Computed values

At the PBE+D3(BJ) level, LiC (Immm) shows a volume of 11.3 Å³ per atom. In the lab, it shows a volume of 11.99 Å³/atom (diffraction).

According to PBE, Ga$_2$B$_2$N$_3$P (Cm) (on the lattice of Al2B2N3P) has an electron effective mass of 0.36 electron masses.

At the SCAN level, ordered Mg$_2$Sn$_{0.5}$Si$_{0.5}$O$_4$ (F$\bar{4}$3m) shows an electron effective mass of 0.36 electron masses.

According to MS2, an atomically thin sheet of ordered Hf$_{0.5}$Zr$_{0.5}$BiBr has a work function of 4.34 eV.